DFT results

Crystal, Space group, Case, Method, Cell volume per atom [A^3/atom], experiment
CoIr₄ intermetallic, "I4/m, #87", -, DFT-r2SCAN, 13.7, -
Os₂LaGeSi, "I4mm, #107", -, DFT-r2SCAN, 18.4, -
MnAl, P4/nmm, -, DFT-r2SCAN, 14.2, -
Sn₄SbTe₃, "I4/mmm, #139", -, r²SCAN+rVV10, 30.6, -
Ru₃Ge (ruthenium germanide), "P6₃/mmc, #194", -, DFT-r2SCAN, 13.8, -
Ti₄CuC₃ (titanium copper carbide), "P6₃/mmc, #194", NM calculation, DFT-r2SCAN, 11.5, -
Mg₃AsN, "P6₃/mmc, #194", -, DFT-r2SCAN, 15.4, -
Pd₈InB (palladium indium boride), "P3m1, #156", -, DFT-PBEsol, 14.4, -
SrNi₇Al₈ intermetallic, "P6₃/mmc, #194", -, DFT-r2SCAN, 14.1, -
MgNbO3, P-1, no spin, DFT-r2SCAN, 11.1, -
Hf₁₂N₁₃ (hafnium nitride), "I4/m, #87", -, DFT-r2SCAN, 11.9, -
potassium octafluorotantalate(V) (K₃TaF₈), "P6₃mc, #186", -, r²SCAN+rVV10, 14.8, "volume 15.53 Å³/atom (298 K, diffraction)"